GFN1-xTB (tight binding) predicts that ordered Sn$_{0.25}$Si$_{0.75}$ (P3m1, trigonal) has an elastic constant C44 of 23.56 GPa, a Poisson's ratio (Hill average) of 0.316, a Vickers hardness (empirical estimate) of 4.676 GPa, a longitudinal speed of sound in a polycrystal of 5.743 km/s, a transverse speed of sound in a polycrystal of 2.977 km/s and an elastic Debye temperature of 343.4 K. PET-OMat-S (machine-learned potential) predicts that CSi$_{5}$ (P3m1, trigonal) has an elastic constant C44 of 58.74 GPa, a Poisson's ratio (Hill average) of 0.244, a Vickers hardness (empirical estimate) of 9.232 GPa, a longitudinal speed of sound in a polycrystal of 8.489 km/s, a transverse speed of sound in a polycrystal of 4.942 km/s and an elastic Debye temperature of 636.7 K. MACE-MPA-0 (machine-learned potential) gives MoAg (R$\bar{3}$m, rhombohedral) an elastic constant C44 of 33.81 GPa, a Poisson's ratio (Hill average) of 0.420, a longitudinal speed of sound in a polycrystal of 4.219 km/s, a transverse speed of sound in a polycrystal of 1.564 km/s and an elastic Debye temperature of 207.8 K. PET-MAD-S 1.6 (machine-learned potential) gives LaZn$_{3}$Si$_{2}$ (P6/mmm, hexagonal) an elastic constant C44 of 21.48 GPa. MACE-MPA-0 (machine-learned potential) predicts that ordered HgS$_{0.75}$Se$_{0.25}$ (P3m1, trigonal) has an elastic constant C44 of 11.64 GPa. MACE-MPA-0 (machine-learned potential) gives BaGeO2S (P4/mmm) an elastic constant C44 of 44.37 GPa and a Poisson's ratio (Hill average) of 0.264. SevenNet-l3i5 (machine-learned potential) predicts that CuAu-ordered AgInSe2 (P-4m2) has an elastic constant C44 of 16.56 GPa, a Poisson's ratio (Hill average) of 0.365, a longitudinal speed of sound in a polycrystal of 3.374 km/s, a transverse speed of sound in a polycrystal of 1.556 km/s and an elastic Debye temperature of 169.8 K. When AgInSe2 (I-42d) is measured, the longitudinal speed of sound is 3.3 km/s (by ultrasonic resonance interference, on a polycrystal) and the transverse speed of sound is 1.51 km/s (by ultrasonic resonance interference, on a polycrystal). When AgInSe2 (chalcopyrite, I-42d) is measured, the Debye temperature is 138 K (single crystal). PET-OMAD-S (machine-learned potential) predicts that TlAlTe2 (I4/mcm) has an elastic constant C44 of 16.23 GPa, a Poisson's ratio (Hill average) of 0.249, a longitudinal speed of sound in a polycrystal of 2.644 km/s, a transverse speed of sound in a polycrystal of 1.528 km/s and an elastic Debye temperature of 162.9 K. SevenNet-0 (machine-learned potential) gives CuNi$_{3}$Al$_{4}$ (P4/mmm, tetragonal) an elastic constant C44 of 38.28 GPa. MACE-MPA-0+D3(BJ) (machine-learned potential) gives rhombohedral bismuth(III) selenide an elastic constant C44 of 17.24 GPa and a Poisson's ratio (Hill average) of 0.314. PBEsol predicts that LiMgAgSn (F-43m) has an elastic constant C44 of 46.94 GPa and a Poisson's ratio (Hill average) of 0.351. PET-OMAD-S (machine-learned potential) gives MgLu2C2 (P-3m1) an elastic constant C44 of 98.34 GPa, a Poisson's ratio (Hill average) of 0.377, a longitudinal speed of sound in a polycrystal of 4.224 km/s, a transverse speed of sound in a polycrystal of 1.880 km/s and an elastic Debye temperature of 257.8 K.